Computed values

formula & space group & experiment & method & remark & result \\
\hline
La2MgGeO6 & R-3 & - & hybrid DFT (HSE06) & - & computed least direct gap 6.12 eV; computed band gap with spin-orbit coupling 6.00 eV \\
chalcopyrite zinc silicon arsenide & - & smallest direct gap = 2.13 eV (chalcopyrite, 298 K), density = 4.7 g/cm³ (chalcopyrite) & HSE06+D3 & - & computed least direct gap 1.70 eV; density 4.86 g/cm³ \\
Sn$_2$SiO$_4$ & Cc, #9 & - & r²SCANh & - & computed least direct gap 2.59 eV; computed band gap with spin-orbit coupling 2.54 eV; density 4.78 g/cm³; energy above competing phases 149 meV/atom \\
Sn2TeS & P21/m & - & hybrid DFT (HSE06) & - & computed least direct gap 0.95 eV \\
BiAl3Te6 & C2/m, monoclinic & - & hybrid DFT (HSE06) & - & computed least direct gap 1.32 eV; computed band gap with spin-orbit coupling 1.07 eV \\
CsGaF$_3$ & Fm$\bar{3}$m, #225 & - & hybrid DFT (HSE06) & - & computed least direct gap 5.90 eV; computed band gap with spin-orbit coupling 5.47 eV \\
Pr$_3$CBr$_5$ & C2/m, #12 & - & r²SCANh & 4f levels left out & computed least direct gap 2.98 eV; computed band gap with spin-orbit coupling 2.83 eV \\
lithium thiogallate & I$\bar{4}$2d, #122 & LiGaS2 (Pna21): band gap = 4.15 eV & DFT (r2SCAN) & - & computed least direct gap 3.63 eV \\
SnSe2 & Fd-3m & SnSe2 (CdI2 type, P-3m1): smallest direct gap = 1.62 eV (single crystal, 300 K, forbidden direct transitions, optical absorption edge) & hybrid DFT (HSE06) & - & computed least direct gap 1.16 eV \\
TlAgCd$_2$As$_2$Se$_6$ & I$\bar{4}$2m, #121 & - & hybrid DFT (HSE06) & - & computed least direct gap 1.92 eV; computed band gap with spin-orbit coupling 1.78 eV \\
PbBi$_3$Ge$_5$O$_{14}$(AsO$_4$) & P1, #1 & - & r²SCANh & - & computed least direct gap 4.05 eV; density 6.08 g/cm³ \\
Zn$_2$Sn$_2$SbAs$_3$ & C2, #5 & - & hybrid DFT (HSE06) & - & computed least direct gap 0.51 eV \\
RhAs2 & P21/c & optical gap = 1.15 eV (powder, 298 K, diffuse reflectance), optical gap = 1.15 eV (300 K, direct) & hybrid DFT (HSE06) & - & computed least direct gap 0.76 eV; computed band gap with spin-orbit coupling 0.70 eV \\
CsTe2O6 & R-3m & band gap = 1.36 eV (powder, diffuse reflectance) & hybrid DFT (HSE06) & - & computed least direct gap 1.54 eV; computed band gap with spin-orbit coupling 1.52 eV \\
magnesium oxide & - & band gap = 8.0 eV (rock-salt, approximate value) & r²SCAN+U & - & computed least direct gap 5.68 eV \\
Cs2Zn2BeTe4 & Ibam & - & hybrid DFT (HSE06) & - & computed least direct gap 2.82 eV; computed band gap with spin-orbit coupling 2.48 eV \\
TlLa$_3$O$_6$ & Ia$\bar{3}$, #206 & - & hybrid DFT (HSE06) & - & computed least direct gap 2.50 eV; computed band gap with spin-orbit coupling 2.32 eV \\
MgHfSe$_3$ & R$\bar{3}$, #148 & - & hybrid DFT (HSE06) & - & computed least direct gap 2.53 eV \\
Cd$_2$GeS$_4$ & I$\bar{4}$, #82 & - & hybrid DFT (HSE06) & - & computed least direct gap 2.80 eV; computed band gap with spin-orbit coupling 2.78 eV \\
CaLaAlGeO$_6$ & R3, #146 & - & hybrid DFT (HSE06) & - & computed least direct gap 5.82 eV; computed band gap with spin-orbit coupling 5.68 eV \\
Cu2MgSiTe4 & Pc, monoclinic & - & hybrid DFT (HSE06) & - & computed least direct gap 1.58 eV \\
CdZn4Te5 & P3m1 & - & hybrid DFT (HSE06) & - & computed least direct gap 1.86 eV; computed band gap with spin-orbit coupling 1.55 eV \\
Ca$_4$Ta$_2$O$_9$ & P2$_1$/c, #14 & - & hybrid DFT (HSE06) & - & computed least direct gap 5.59 eV \\
Cu2Ta4O11 & P-1 & - & hybrid DFT (HSE06) & - & computed least direct gap 2.32 eV \\